OFR2 run on GdFeO3-type BiRhO3 finished: calculated band gap = 0.44 eV; vs experiment: band gap 1.3 eV (powder, diffuse reflectance)
optPBE-vdW run on Y6Zn5Al(010) surface (Cmmm), 22.5 Å thick layer finished: work function = 3.69 eV